Calculated properties

formula  symmetry  system  theory  remark  result  measured
trigonal In₂AsSb  P3m1, no. 156  (112̄0) surface plane, film 6.8 angstroms in thickness  revPBE+D3(BJ)  -  ionization potential (IP) 4.93 eV  -
rock-salt ScN  Fm-3m  -  DFT (r2SCAN)  -  bulk elastic modulus 213 GPa  bulk modulus 221 GPa (powder, synchrotron XRD in a diamond anvil cell to 53.9 GPa)
Si₄H  -  nanosheet  HSE06@PBE  -  EA 3.48 eV  -
MnBiFeRuO6  R3  -  DFT (PBEsol)  not the ground state  ρ 7.595 g/cm^3; mean nearest-neighbor separation 1.969 angstrom; a 5.302 angstrom; c lattice constant 13.92 angstrom; mean bond length at the Fe site for 3-fold coordination 1.941 angstrom; mean bond length at the Ru site for 3-fold coordination 2.016 angstrom  -
Pb3S2Se  P-3m1  -  revTPSS  -  ΔE_f -0.57 eV/atom  -
Hf3WAl2C2  P3m1  Si substituting for C (next to 3 Hf and 3 W), 12.5% Si  DFT (r2SCAN)  -  near-Fermi-level density of states (DOS, window half-width ≈ 0.4 eV) 0.309 states/eV per atom  -
orthorhombic RuB₂  -  neutral interstitial B, 24-site supercell  DFT (r2SCAN)  -  near-Fermi-level density of states (DOS, window half-width ≈ 0.4 eV) 0.258 states/eV per atom  -
monoclinic MgZnSi₂O₆  Cm, no. 8  -  rigid-ion Morse (force field)  doubtful: it relaxed to a cell whose proportions differ from the given one's by over 8%  highest phonon frequency at q = 0 for the cell used in the calculation 968.0 1/cm; excess enthalpy over a mechanical mixture of C2/m MgSiO₃ and C2/m ZnSiO₃ -20.47 meV atom⁻¹  -